DFT-PBE gives Mg2Cd2S3Se (space group Cmmm) ((010) biaxial strain, ε = -2%) a lowest ω_opt(Γ) (< 0 if imaginary) of 59.92 cm-1. PET-OMat-S (machine-learned potential) gives GaVCSi (space group P3m1) a lowest ω_opt(Γ) (< 0 if imaginary) of 90.10 cm-1. SevenNet-0 (machine-learned potential) predicts that BaSrRu2O6 (space group Fm-3m) has a lowest ω_opt(Γ) (< 0 if imaginary) of -134.3 cm-1. PET-MAD-S 1.6+D3(BJ) (machine-learned potential) predicts that GaN has a lowest ω_opt(Γ) (< 0 if imaginary) of 141.9 cm-1. MACE-MPA-0 (machine-learned potential) predicts that Y2HfSiO7 (space group Cm) has a lowest ω_opt(Γ) (< 0 if imaginary) of 89.54 cm-1. PET-OMat-S (machine-learned potential) predicts that VFeGe (space group P-62m) has a lowest ω_opt(Γ) (< 0 if imaginary) of 100.2 cm-1. DFT (LDA) gives LaAlH6 (space group R-3m) ((0001) biaxial strain, ε = +1%) a lowest ω_opt(Γ) (< 0 if imaginary) of -195.8 cm-1. revPBE predicts that B2 AlPd (space group Pm-3m) (+1.6% uniaxial strain along [110]) has a lowest ω_opt(Γ) (< 0 if imaginary) of 208.0 cm-1. PBE+D3(BJ) gives GaS (space group P-6m2) ((0001) biaxial strain, ε = -1.5%) a lowest ω_opt(Γ) (< 0 if imaginary) of 24.54 cm-1, a relative permittivity ε_r (electronic contribution, averaged over directions) of 6.603 and a zero-frequency electronic refractive index (directional average) of 2.570. Measurements on unstrained GaS (P63/mmc) find a refractive index of 2.715 (at 633 nm). Measurements on unstrained GaS (beta, hexagonal layered, P63/mmc) find an electronic permittivity of 6.54 (single crystal, in the basal plane, 300 K, refractive index dispersion from transmission and reflection). PBE+D3(BJ) gives AgInCl4 (space group C2/m) (under biaxial strain of +1.5% in the (100) plane, other dimensions fixed) a lowest ω_opt(Γ) (< 0 if imaginary) of 30.92 cm-1, a relative permittivity ε_r (electronic contribution, averaged over directions) of 3.541 and a zero-frequency electronic refractive index (directional average) of 1.882. SevenNet-0 (machine-learned potential) gives MgSnZn2O4 (space group C2/m) a lowest ω_opt(Γ) (< 0 if imaginary) of -133.5 cm-1. DFT-PBEsol predicts that GaP ([110], [001] shear strain component = +3%) has a lowest ω_opt(Γ) (< 0 if imaginary) of 351.4 cm-1. PET-OMAD-S (machine-learned potential) predicts that Pb2CdCl6 (space group I4/mmm) has a lowest ω_opt(Γ) (< 0 if imaginary) of -49.65 cm-1. PET-OMAD-S (machine-learned potential) gives W3NbGeSi7 (space group I4mm) a lowest ω_opt(Γ) (< 0 if imaginary) of 130.7 cm-1. DFT-PBEsol predicts that TaMo3C4 (space group Pm-3m) has a lowest ω_opt(Γ) (< 0 if imaginary) of -67.17 cm-1. PET-OMAD-S (machine-learned potential) predicts that Nb6BiSb (space group Pm-3) has a lowest ω_opt(Γ) (< 0 if imaginary) of 93.14 cm-1. MACE-MPA-0 (machine-learned potential) predicts that TaNb2HfC3 (space group R3m) has a lowest ω_opt(Γ) (< 0 if imaginary) of 71.83 cm-1. PET-OMAD-S (machine-learned potential) predicts that Mg2ZrTiS6 (space group R3) (under uniaxial strain of -3% in the [11-20] direction, other dimensions fixed) has a lowest ω_opt(Γ) (< 0 if imaginary) of 94.61 cm-1. DFT-PBE gives SnSiO4 (space group Cmmm) (+1.6% biaxial strain in the (100) plane) a lowest ω_opt(Γ) (< 0 if imaginary) of 147.9 cm-1 and a relative permittivity ε_r (electronic contribution, averaged over directions) of 4.291. PBEsol+D4 predicts that tetragonal SrC2 (space group I4/mmm) (-3% uniaxial strain along [110]) has a lowest ω_opt(Γ) (< 0 if imaginary) of 187.0 cm-1. PET-MAD-S 1.6 (machine-learned potential) gives KInF4 (space group I-4m2) a lowest ω_opt(Γ) (< 0 if imaginary) of -143.7 cm-1. DFT-PBEsol predicts that Ca2NF (space group P-3m1) has a lowest ω_opt(Γ) (< 0 if imaginary) of -47.52 cm-1. DFT-r2SCAN predicts that Pb2YNbO6 (space group Fm-3m) (on the lattice of Ba2YNbO6) has a lowest ω_opt(Γ) (< 0 if imaginary) of -182.1 cm-1. PBE+D3(BJ) gives P2S3 (space group C2/m) a lowest ω_opt(Γ) (< 0 if imaginary) of 59.17 cm-1.